{"formula": "Pb2CdSnSe4", "sg": "R3m", "xc": "PET-OMat-S (machine-learned potential)", "V/N [Å³ per atom]": 28}
{"formula": "MgO4", "sg": "P2/m", "xc": "r²SCAN+D3(BJ)", "V/N [Å³ per atom]": 12}
{"formula": "tetragonal GaAl6As7", "sg": "I-4m2, no. 119", "xc": "mTASK", "remark": "doubtful", "conduction-band effective mass [m_0]": 0.32}
{"formula": "CdAu2GeS2Se2", "sg": "C2", "xc": "DFT (PBEsol)", "calculated band gap Eg [eV]": 0.8}
{"formula": "hexagonal NbAl", "sg": "P-6m2, no. 187", "xc": "DFT (PBEsol)", "lowest optical phonon frequency at Γ (imaginary shown as negative) [cm^-1]": 176.7}
{"formula": "tetragonal SrGa4", "sg": "I4/mmm, no. 139", "xc": "r2SCAN meta-GGA", "remark": "without LO-TO splitting", "maximum zone-center phonon frequency (no LO-TO splitting) [cm^-1]": 226}
{"formula": "HfSSe", "sg": "P3m1", "case": "-1% biaxial strain in the (0001) plane", "xc": "PET-OMAD-S+D3(BJ) (machine-learned potential)", "V/N [Å³ per atom]": 21}
{"formula": "orthorhombic YZrAg2", "sg": "Amm2, no. 38", "xc": "DFT (PBEsol)", "N(E) within ~0.2 eV of EF [states/eV per atom]": 1.127, "Fermi velocity averaged over the Fermi surface [10⁵ m/s]": 2.248, "Hill shear modulus [GPa]": 18.58, "VRH Young's modulus [GPa]": 51.93, "direction-averaged ωp [eV]": 3.172, "direction-averaged ρλ [10⁻¹⁶ Ω m²]": 13.71}
{"formula": "monoclinic LiMnCl6", "sg": "C2/m, no. 12", "case": "using the LiTcCl6 cell parameters", "xc": "PBEsol+DMFT", "maximum dynamically screened moment of a d shell in the paramagnetic state [Bohr magnetons]": 3.170, "largest unscreened (instantaneous) d-shell local moment [Bohr magnetons]": 3.406}
{"formula": "hexagonal Mg3N2", "sg": "P63/mmc, no. 194", "case": "biaxially strained by -0.75% in the (0001) plane", "xc": "HSE06 hybrid DFT", "V/N [Å³ per atom]": 12}
{"formula": "ferroelectric orthorhombic HfO2", "case": "strained +3.6% in shear between [100] and [010]", "xc": "r2SCAN meta-GGA", "energy difference ΔE with respect to the unstrained lattice [meV atom⁻¹]": 6.154, "stress in shear [GPa]": 4.891}
{"formula": "orthorhombic V2B3", "sg": "Cmcm, no. 63", "case": "ε_[100] = +2%, uniaxial", "xc": "HSE06 hybrid DFT", "calculated band gap Eg [eV]": 0.0}
{"formula": "beta-Co2As2O7", "sg": "C2/m, no. 12", "xc": "HSE06 hybrid DFT", "net magnetic moment μ [μ_B/atom]": 0.5}
{"formula": "trigonal Be2HgZnTe4", "sg": "P3m1, no. 156", "xc": "HISS+SOC", "B0 [GPa]": 53}
{"formula": "SrMgAu2Sn", "sg": "I-4m2", "xc": "DFT (PBEsol)", "elastic tensor component C33 [GPa]": 99.11, "elastic tensor component C44 [GPa]": 24.18, "νH": 0.366, "longitudinal wave velocity of the polycrystalline aggregate [km s⁻¹]": 3.270, "S-wave velocity of the polycrystalline material [km s⁻¹]": 1.501, "ΘD (elastic) [K]": 175.4}
{"formula": "β-TeO3", "case": "ε_[0001] = +1.6%, uniaxial", "xc": "HSE06 hybrid DFT", "calculated band gap Eg [eV]": 2.8, "measured": "unstrained TeO3 (R-3c): band gap = 3.1 eV (reanalysis of a published diffuse reflectance spectrum)"}